Computed values

MnCoCaGe2 (I-4m2, #119) by LDA => net moment 0.4 μB per atom
VCaO3 (R-3c, #167) by r²SCAN => calculated band gap 0.0 eV
Sc4OSe3 (Cmmm), on the lattice of Sc4CSe3 by PBEsol (remark: doubtful) => resistivity at 300 K 112 μΩ cm
CoTiSi (P4/nmm, #129), P = 5 GPa by BEEF-vdW => volume 13 Å³ per atom
Ga3AlSe4F4 (P3m1, #156) by HSE06+D3(BJ) => volume 21 Å³ per atom
CuAl2-type NiTa2 by HSE12 => calculated band gap 0.0 eV [measured: band gap = 0 eV (C16, a metal, no gap)]
Ga2InAlAs3Sb (Amm2, #38), under biaxial strain of +4.5% in the (001) plane by LDA => volume 26 Å³ per atom
In2AlBAs4 (Amm2) by vdW-DF3-opt1 => lowest optical phonon at the zone centre (negative if imaginary) 42.90 cm⁻¹
SrBaK2I6 (R3, #146) by SCAN+rVV10 => energy of formation -2.0 eV per atom
Sn4AsI2Br3 (C2/m, #12) by evGW0@PBEsol => calculated band gap 0.8 eV
Pb3BaSe4 (Cmmm, #65) by PET-OMAD-S (machine-learned potential) (remark: without LO-TO splitting) => top optical phonon 147 cm⁻¹
SnTi2Mg (P4/mmm, #123) by rMS-RPBEl => energy of formation -0.2 eV per atom
PbLu2I2 (R-3m, #166), under biaxial strain of -2.25% in the (0001) plane by BEEF-vdW => density of states within about 0.2 eV of the Fermi level 0.168 states/eV per atom, energy relative to the unstrained cell 7.593 meV/atom, mean in-plane stress, positive in tension -1.308 GPa
Sn2Ti (I4/mcm, #140) by HSE06 => density of states within about 0.2 eV of the Fermi level 0.349 states/eV per atom
GaBNSb (P3m1) by HSE06 (remark: doubtful: it includes the strain energy of another functional's geometry) => energy of formation 0.1 eV per atom
CaPdGeSi2 (I4mm) by AM05 (remark: doubtful: it includes the strain energy of another functional's geometry) => energy of formation -0.6 eV per atom
Fr2Tl3InCl6 (Amm2) by HSE06 (remark: doubtful: the cells may differ in a second way, such as a distortion that only some of them made, so their differences needn't come from the stated change) => calculated band gap 3.4 eV
ordered MgS0.5Se0.5 (P3m1, #156) by PBEsol => energy relative to the R-3m structure 53.34 meV/atom
Ge6SiC (P3m1, #156) by HISS+SOC => volume 19 Å³ per atom
SnZnAgSc (Pmmm, #47) by PET-OMat-S (machine-learned potential) => volume 20 Å³ per atom
V5Ge (Cmmm, #65), P = 5 GPa by PBEsol => density of states within about 0.2 eV of the Fermi level 0.888 states/eV per atom
SrGaSi (Pmmm) by HSE06 => volume 24 Å³ per atom
infinite-layer CuSrO2, uniaxial strain ε = +1.5% along [100] by HSE06 => lowest optical phonon at the zone centre (negative if imaginary) 147.9 cm⁻¹
wolframite-type TaGaO4, under biaxial strain of +1.2% in the (001) plane by B3LYP => calculated smallest direct gap 5.568 eV, energy relative to the unstrained cell 3.282 meV/atom, mean in-plane stress, positive in tension 3.924 GPa
InCuPtTi (F-43m, #216) by r²SCAN => lowest optical phonon at the zone centre (negative if imaginary) 94.24 cm⁻¹
AlIn2 (P4/mmm, #123) by PBEsol => density of states within about 0.2 eV of the Fermi level 0.437 states/eV per atom, Drude plasma energy (mean over directions) 9.302 eV, Drude plasma energy (in the basal plane) 9.159 eV, Drude plasma energy (along c) 9.582 eV, resistivity times mean free path, ρλ (mean over directions) 7.894 10⁻¹⁶ Ω m², resistivity times mean free path, ρλ (in the basal plane) 8.117 10⁻¹⁶ Ω m²
AuAg2Zr (I4/mmm, #139) by HSE06 => density of states within about 0.2 eV of the Fermi level 0.480 states/eV per atom, mean Fermi velocity 5.016 10⁵ m/s
AuAg3Se2 (R32, #155) by vdW-DF3-opt2 => volume 25 Å³ per atom [measured: AuAg3Se2 (I4132): volume = 20.62 Å³/atom (diffraction)]
PdTlKClBr3 (Pm, #6) by MACE-MPA-0 (machine-learned potential) => energy of formation -1.1 eV per atom
ordered In0.5Ga0.5P (Cmmm, #65) by r2SCAN+D3(BJ) => static permittivity 11
TaScP2 (I41/amd, #141) by r2SCAN+SOC => volume 17 Å³ per atom
wurtzite-derived BeSiN2 by HSE06 => calculated smallest direct gap 6.663 eV